Calculated properties

Task: estimate the PBEsol result for K2MgPd2 (P4/nmm).
Answer: atomic volume 33 Å3/atom

Task: estimate the r2SCAN result for MoAl5 (P6322).
Answer: atomic volume 15 Å3/atom
In the lab, it shows a volume of 15.43 Å³/atom (diffraction).

Q: What does r2SCAN+rVV10 give for Sb2Te (P-3m1)?
A: The atomic volume is 30 Å3/atom.

Task: estimate the LDA result for BaTi3S6 (R-3).
Answer: atomic volume 22 Å3/atom